Calculated properties

PET-OMat-S (machine-learned potential) predicts that LaMn2Si2 [I4/mmm] has a volume per atom of 17 Å³ per atom. When it is measured, the volume is 17.96 Å³/atom (diffraction).
rigid-ion Morse (force field) gives ZrSiO4 [P21] a volume per atom of 10 Å³ per atom. In the lab, ZrSiO4 (I41/amd) shows a volume of 10.86 Å³/atom (diffraction).
GGA-PBEsol gives ordered Cd0.25Zn0.75O [Pm] a volume per atom of 13 Å³ per atom.
PET-MAD-S 1.6+D3(BJ) (machine-learned potential) predicts that ordered Sc0.5Ga0.5N [P4/mmm] (ε_[110] = +1.6%, uniaxial) has a volume per atom of 10 Å³ per atom.
GGA-PBE predicts that MnFeV2O7 [C2] has a volume per atom of 12 Å³ per atom.
LDA predicts that CdMnSeTe [R3m] (remark: not the ground state) has a volume per atom of 28 Å³ per atom.
GGA-PBE predicts that Pb2AlNbO6 [P4/mmm] (biaxial ε∥ = +1%, (100) plane) has a volume per atom of 13 Å³ per atom.
GGA-PBE gives CuPt-ordered In0.5Al0.5P (biaxial ε∥ = -4.5%, (0001) plane) a volume per atom of 22 Å³ per atom.
PET-OMat-S (machine-learned potential) gives CsYMg8 [C2/m] a volume per atom of 30 Å³ per atom.
GGA-PBEsol gives Hf6ZrTaN8 [Fmm2] (biaxial ε∥ = +3%, (100) plane) a volume per atom of 12 Å³ per atom.
GGA-PBEsol predicts that Pb3TiZr2O9 [Cmmm] has a volume per atom of 14 Å³ per atom.
LDA gives alpha-GeTe [R3m] a volume per atom of 26 Å³ per atom. In experiments on GeTe (Fm-3m), the volume is 27.27 Å³/atom (diffraction).
PW91 predicts that ordered In0.4Ga0.6As [R3m] has a volume per atom of 26 Å³ per atom.
r²SCAN gives W4Mo3N7 [P-6m2] (biaxial ε∥ = -1.2%, (11-20) plane) a volume per atom of 10 Å³ per atom.
SevenNet-l3i5 (machine-learned potential) gives LaYCu2Sb4 [P4mm] a volume per atom of 24 Å³ per atom.
LDA predicts that SnMgSeTe [R3m] has a volume per atom of 26 Å³ per atom.